Computed values

Q: What does r2SCAN give for TiRuSi4 (F222)?
A: The volume per atom is 13.1 Å3/atom.

Q: What does r2SCAN give for SnTh3O8 (No. 13)?
A: The volume per atom is 14.2 Å3/atom.

Q: What does r2SCANh give for AcPSe3 (P21/m)?
A: The volume per atom is 26.5 Å3/atom.

Q: What does r2SCAN give for Ni3ZnGa2 (P-3m1)?
A: The volume per atom is 11.8 Å3/atom.

Q: What does r2SCAN give for CsGaBr4 (Pnma)?
A: The volume per atom is 39.0 Å3/atom.

Q: What does HSEsol give for SrAs2Te8Se2 (No. 20)?
A: The volume per atom is 32.2 Å3/atom.

Q: What does r2SCAN+U give for Cu26Ba3O16 (No. 21)?
A: The volume per atom is 14.9 Å3/atom.

Q: What does PBEsol give for AgTa3O8 (P-1)?
A: The volume per atom is 14.0 Å3/atom.

Task: estimate the HSE06+D3 result for SnBi2Te4 (No. 166).
Answer: volume per atom 31.9 Å3/atom

Q: What does r2SCAN+D4 give for Nb3TeI7 (No. 186)?
A: The volume per atom is 32.9 Å3/atom.

Q: What does r2SCAN give for ZnSc26N27 (Fm-3m)?
A: The volume per atom is 11.3 Å3/atom.

Task: estimate the r2SCAN result for CaZnO2 (Cmc21).
Answer: volume per atom 12.2 Å3/atom

Q: What does r2SCAN give for CsSbO3 (No. 148)?
A: The volume per atom is 19.9 Å3/atom.

Q: What does r2SCAN+rVV10 give for Tl2SiF6 (No. 164)?
A: The volume per atom is 14.8 Å3/atom.

Q: What does r2SCAN give for Ta3B2N (No. 65)?
A: The volume per atom is 11.2 Å3/atom.

Q: What does r2SCAN+U give for Cu6K4O5 (No. 190)?
A: The volume per atom is 17.0 Å3/atom.

Q: What does r2SCAN give for Ir6CaSi4 (No. 187)?
A: The volume per atom is 14.7 Å3/atom.

Q: What does r2SCAN give for MgB2O4 (No. 4)?
A: The volume per atom is 8.0 Å3/atom.

Task: estimate the r2SCAN+U result for Nb2Hf2Cu3O12 (No. 201).
Answer: volume per atom 11.6 Å3/atom

Q: What does r2SCAN give for MgO2 (No. 187)?
A: The volume per atom is 10.1 Å3/atom.

Task: estimate the r2SCAN result for RhGa2ScO6 (No. 166).
Answer: volume per atom 10.8 Å3/atom

Q: What does r2SCAN give for Zr9S2 (P21/c)?
A: The volume per atom is 20.6 Å3/atom.
As measured, Zr9S2 (I41/amd) has a volume of 20.77 Å³/atom (diffraction).

Q: What does r2SCAN+rVV10 give for SF7B (No. 196)?
A: The volume per atom is 19.7 Å3/atom.
Experimentally, SF7B (Pnma) has a volume of 13.77 Å³/atom (diffraction).

Task: estimate the r2SCAN+rVV10 result for zincblende InSb (No. 216).
Answer: volume per atom 34.7 Å3/atom
As measured, it has a volume of 33.85 Å³/atom (diffraction).

Task: estimate the r2SCAN result for K5O (Cmcm).
Answer: volume per atom 51.2 Å3/atom

Q: What does r2SCAN+U give for ReWO4 (No. 18)?
A: The volume per atom is 10.7 Å3/atom.

Q: What does r2SCAN give for Th3Ba2N4 (No. 164)?
A: The volume per atom is 22.1 Å3/atom.

Task: estimate the HSE06 result for monoclinic CuO.
Answer: volume per atom 10.8 Å3/atom
In experiments on it, the volume is 10.13 Å³/atom (diffraction).

Q: What does r2SCAN+U give for Ni4ZnO8 (No. 44)?
A: The volume per atom is 10.1 Å3/atom.

Q: What does r2SCAN+rVV10 give for Mg2KCsH2F4 (No. 139)?
A: The volume per atom is 13.7 Å3/atom.

Task: estimate the r2SCAN+U result for Fe3O2F4 (P42/mnm).
Answer: volume per atom 11.3 Å3/atom

Task: estimate the r2SCAN result for Ti4RuOs3 (P4/mmm).
Answer: volume per atom 14.6 Å3/atom